Calculated properties

| Formula | Space group | System | Functional | Remark | Result | observed |
|---|---|---|---|---|---|---|
| monoclinic Al5Cu4Ag | No. 12 | - | PBE | - | mean density of states in a window of roughly ±0.4 eV centred on E_F 0.212 states/eV per atom | - |
| tetragonal FeCeSi | No. 129 | (100) face, 10.0 Å film | PBEsol | - | highest spin moment of any atom 0.000 μ_B | - |
| sinoite (Si2N2O) | - | V_{N}^0, 30-atom cell, from the pure elements | SevenNet-0+D3(BJ) (machine-learned potential) | - | formation enthalpy 5.35 eV | - |
| AgInSe2 | P4/nmm | (100) surface, 3.9 Å film | r2SCAN | - | mean density of states in a window of roughly ±0.2 eV centred on E_F 0.183 states/eV per atom | - |
| tetragonal HfTi2CN2 | No. 139 | B_{C}, 1 in 5 | r2SCAN | - | mean density of states in a window of roughly ±0.4 eV centred on E_F 0.349 states/eV per atom | - |
| 2H-SnS2 | No. 164 | atomically thin sheet, 1 layer | PBEsol+D3(BJ) | - | directionally averaged hole effective mass (harmonic mean) 0.438 m0 | - |
| TiSi3O8 | C2/m | neutral O vacancy (site 3 of 3), 36-atom cell | HSE06 | - | computed max. energy gap near E_F 3.276 eV; computed gap between the highest occupied and lowest unoccupied levels 0.234 eV | - |
| TiNbGe4 | F222 | - | SevenNet-0 (machine-learned potential) | - | lowest ω_opt(Γ) (< 0 if imaginary) 75.15 1/cm | - |
| orthorhombic MoW3GeSi7 | No. 38 | Mo_{W}^0 (next to 10 Si), 24-atom cell, from the pure elements | PBE | - | formation enthalpy -0.48 eV | - |
| L10 PtNi | - | - | WC | doubtful: it includes the strain energy of another functional's geometry | E_form -0.08 eV per atom | Pt0.5Ni0.5 (alloy, Fm-3m): formation enthalpy = -9.264 kJ/mol (298 K, solid solution, from solid Pt and Ni) |
| orthorhombic B3P2N | No. 63 | atomically thin sheet, 1 layer | LDA | - | electron affinity (EA) 3.78 eV | - |
| W3Te5Se | - | atomically thin sheet | r2SCAN | doubtful | electron affinity (EA) 3.59 eV | - |
| orthorhombic Al2GaSbAs2 | No. 22 | - | PBE | - | directionally averaged hole effective mass (harmonic mean) 0.134 m0; maximum zone-centre phonon frequency ω_max of the modelled cell 356.2 1/cm | - |
| rhombohedral In2TeSe | No. 160 | atomically thin sheet, 3 layers | HSE06@PBE | doubtful | ionization potential 5.09 eV | - |
| B3 ZnO | - | O_{i}^0, 32-atom cell, Zn-rich | PBE | doubtful: it includes the strain energy of another functional's geometry | formation enthalpy 5.25 eV | - |
| cubic NiW3 | No. 221 | (111) face, 11.2 Å film | optB88-vdW | - | mean density of states in a window of roughly ±0.2 eV centred on E_F 0.953 states/eV per atom | - |
| rhombohedral CaCN2 | No. 166 | (11-20) face, 9.3 Å film | HSE06@PBE | - | ionization potential 5.14 eV | - |
| cubic PdTe2 | No. 205 | - | PET-MAD-S 1.6 (machine-learned potential) | - | cell volume per atom 25.3 Å³ per atom | PdTe2 (P-3m1): volume = 23.90 Å³/atom (113 K, diffraction) |
| tetragonal Ge2CO2 | No. 119 | atomically thin sheet, 1 layer | LAK | - | directionally averaged hole effective mass (harmonic mean) 0.680 m0 | - |
| α-quartz GeO2 | No. 152 | (0001) face, 5.7 Å film | PET-OMAD-S (machine-learned potential) | - | E_surf 1.71 J/m² | - |
| monoclinic SnCdCu2O4 | No. 12 | (010) face, 6.5 Å film | PBEsol | - | E_surf 0.83 J/m² | - |
| rhombohedral perovskite CsGeBr3 | - | (11-20) face, 8.0 Å film | PBE0@PBE | - | computed minimum direct energy gap 4.121 eV | - |
| monoclinic V2Mn2O7 | No. 12 | (010) face, 4.3 Å film | PET-OMat-S (machine-learned potential) | - | E_surf 0.68 J/m² | - |
| ZrTiGe2O8 | Immm | - | r2SCAN | - | bulk modulus K 232 GPa | - |